{"formula": "Sn (100) on a tetragonal zirconia-type HfO₂ (101) substrate", "xc": "r²SCAN+rVV10", "remark": "this method failed a lab check: a work of adhesion's change between two substrates", "interfacial cleavage energy [J/m2]": 0.530, "work of adhesion W_ad (at most 2γ_metal) [J/m2]": 0.529, "contact angle [deg]": 96.3}
{"formula": "β-gallium oxyhydroxide", "xc": "r2SCAN meta-GGA", "average volume per atom [Å³ per atom]": 8, "experimental value": "GaO(OH) (Pnma): volume 8.21 Å³/atom (303 K, diffraction)"}
{"formula": "Bi₂Ru₂O₇ (110)/rhombohedral GeTe (112̄0) Schottky contact", "xc": "r²SCAN+rVV10 with HSE06 band edges", "remark": "this method failed a lab check: a barrier's change between two metals on one substrate", "electron Schottky barrier [eV]": 0.773}
{"formula": "HfB₂ (112̄0)/KZnF₃ (100) Schottky contact, fit 2", "xc": "r²SCAN+rVV10 with HSE06 band edges", "remark": "this method failed a lab check: a barrier's change between two metals on one substrate", "electron Schottky barrier [eV]": 2.99, "hole Schottky barrier [eV]": 3.38}
{"formula": "F-43m BP(110) on R-3m KPrTe2(10-14)", "xc": "r²SCAN+rVV10", "work of separation (WoS) [J/m2]": 0.757, "d_min (film–substrate) [Å]": 2.40, "interface dipole [eV]": 1.19}
{"formula": "orthorhombic BaTiO₃ (100) on SrTiO₃ (110), fit 4", "xc": "r²SCAN+rVV10", "work of separation (WoS) [J/m2]": 1.42, "d_min (film–substrate) [Å]": 1.95, "interface dipole [eV]": 0.484}
{"formula": "Bi₂Te₂Se/GaS heterobilayer", "xc": "r²SCAN+rVV10 with HSE06 band edges", "remark": "this method failed a lab check: barrier for holes", "VBM of GaS relative to Bi₂Te₂Se [eV]": -1.16}
{"formula": "Pnma Ca2Si(100) on P63mc BeO(11-20)", "xc": "r²SCAN+rVV10", "work of separation (WoS) [J/m2]": 0.513, "d_min (film–substrate) [Å]": 2.40, "interface dipole [eV]": 0.152}
{"formula": "MgAl₂O₄ (110) on SrTiO₃ (110)", "xc": "r²SCAN+rVV10", "work of separation (WoS) [J/m2]": 2.73, "d_min (film–substrate) [Å]": 1.83, "interface dipole [eV]": 0.508}
{"formula": "a-SiO₂/(Sc,Ce)O_x/a-HfO₂ (Sc:Ce = 75:25 in the interlayer)", "xc": "r2SCAN meta-GGA", "remark": "a learned potential made the glass", "threshold voltage shift ΔV_th [V]": -0.297, "added thickness [Å]": 2.33, "formation energy E_f per cation (crystalline oxide reference) [eV]": 0.305}
{"formula": "Tm₂O₂S (0001) grown on SnO₂ (100)", "xc": "r²SCAN+rVV10 with HSE06 band edges", "remark": "4f levels left out", "VBM of Tm₂O₂S relative to SnO₂ [eV]": 1.29, "CBM of Tm₂O₂S relative to SnO₂ [eV]": 2.57}
{"formula": "F-43m GaP(110) on C2/c PrNbO4(010)", "xc": "r²SCAN+rVV10 with HSE06 band edges", "remark": "4f levels left out", "VBM of GaP relative to PrNbO₄ [eV]": 3.24, "CBM of GaP relative to PrNbO₄ [eV]": 0.215}
{"formula": "LaGa₂ (0001) on LuIr₂ (100)", "xc": "r²SCAN+rVV10", "work of separation (WoS) [J/m2]": 3.06, "d_min (film–substrate) [Å]": 2.42, "ΔΦ (LaGa₂ relative to LuIr₂) [eV]": -0.623}
{"formula": "YCu₅ (101̄0) on Nb₃Ge (100)", "xc": "r²SCAN+rVV10", "work of separation (WoS) [J/m2]": 3.39, "d_min (film–substrate) [Å]": 2.40, "ΔΦ (YCu₅ relative to Nb₃Ge) [eV]": 0.667}
{"formula": "Co₂AlSi₂ (0001) on Mo₅Ge₃ (110)", "xc": "r²SCAN+rVV10", "work of separation (WoS) [J/m2]": 3.28, "d_min (film–substrate) [Å]": 2.29, "ΔΦ (Co₂AlSi₂ relative to Mo₅Ge₃) [eV]": 0.499}
{"formula": "MnBi (101̄0) on SrGa₄ (101)", "xc": "r²SCAN+rVV10", "work of separation (WoS) [J/m2]": 1.42, "d_min (film–substrate) [Å]": 2.72, "ΔΦ (MnBi relative to SrGa₄) [eV]": 0.276}
{"formula": "ZnGeN₂ (010) on Ta₃N₅ (110)", "xc": "r²SCAN+rVV10", "work of separation (WoS) [J/m2]": 1.77, "d_min (film–substrate) [Å]": 1.88, "interface dipole [eV]": 0.429}
{"formula": "TaB₂ (101̄2) on In₂Si₂O₇ (010)", "xc": "r²SCAN+rVV10", "remark": "this method failed a lab check: work of separation", "work of separation (WoS) [J/m2]": 3.02}
{"formula": "P-6m2 WC(10-10) on P21/c TaON(11-1)", "xc": "r²SCAN+rVV10 with HSE06 band edges", "remark": "this method failed a lab check: a barrier's change between two metals on one substrate", "electron Schottky barrier [eV]": 0.584, "hole Schottky barrier [eV]": 2.49}
{"formula": "Al (110) on Fe₃Si (110)", "xc": "r²SCAN+rVV10", "work of separation (WoS) [J/m2]": 3.15, "d_min (film–substrate) [Å]": 2.44, "ΔΦ (Al relative to Fe₃Si) [eV]": -0.643}
{"formula": "Nb (110) on SrBi₂Ta₂O₉ (110)", "xc": "r²SCAN+rVV10", "remark": "this method failed a lab check: work of separation", "work of separation (WoS) [J/m2]": 3.32}
{"formula": "BaBr₂ (101) grown on RbYS₂ (101̄1)", "xc": "r²SCAN+rVV10 with HSE06 band edges", "VBM of BaBr₂ relative to RbYS₂ [eV]": -1.94, "CBM of BaBr₂ relative to RbYS₂ [eV]": 0.0303}
{"formula": "Au (100)/SrAs (101̄0) Schottky contact, fit 2", "xc": "r²SCAN+rVV10 with HSE06 band edges", "remark": "this method failed a lab check: a barrier's change between two metals on one substrate", "electron Schottky barrier [eV]": 0.0654, "hole Schottky barrier [eV]": 0.506}
{"formula": "Ag (100) on SrZn₂P₂ (101̄1), fit 2", "xc": "r²SCAN+rVV10", "remark": "this method failed a lab check: work of separation", "work of separation (WoS) [J/m2]": 1.01}
{"formula": "Cmce Ga(001) on F-43m SiGe(110)", "xc": "r²SCAN+rVV10", "remark": "this method failed a lab check: work of separation", "work of separation (WoS) [J/m2]": 1.56}
{"formula": "GdScO₃ (001) on InGaP₂ (100) [zincblende (110)]", "xc": "r²SCAN+rVV10", "work of separation (WoS) [J/m2]": 1.52, "d_min (film–substrate) [Å]": 1.92, "interface dipole [eV]": -1.45}
{"formula": "P63/mmc Ti2InN(10-10) on P3121 Te(10-10)", "xc": "r²SCAN+rVV10", "remark": "this method failed a lab check: work of separation", "work of separation (WoS) [J/m2]": 1.09}
{"formula": "Rh (100)/CaZrO₃ (010) Schottky contact, fit 2", "xc": "r²SCAN+rVV10 with HSE06 band edges", "remark": "this method failed a lab check: a barrier's change between two metals on one substrate", "electron Schottky barrier [eV]": 2.61, "hole Schottky barrier [eV]": 3.03}
{"formula": "amorphous HfO₂/AlCa interface", "xc": "r2SCAN meta-GGA", "remark": "a learned potential made the glass", "work function of the separated electrode [eV]": 2.85, "rigid work of separation [J/m2]": 2.60}
{"formula": "ScSi (010) on CuAlSe₂ (110)", "xc": "r²SCAN+rVV10", "remark": "this method failed a lab check: work of separation", "work of separation (WoS) [J/m2]": 1.37}
{"formula": "NdCd (110) on Ag₃Sn (100), fit 3", "xc": "r²SCAN+rVV10", "work of separation (WoS) [J/m2]": 1.92, "d_min (film–substrate) [Å]": 2.77, "ΔΦ (NdCd relative to Ag₃Sn) [eV]": -1.17}
{"formula": "Ia-3 La2O3(110) on Pnma Sb2Se3(100)", "xc": "r²SCAN+rVV10 with HSE06 band edges", "VBM of La₂O₃ relative to Sb₂Se₃ [eV]": -1.60, "CBM of La₂O₃ relative to Sb₂Se₃ [eV]": 1.97}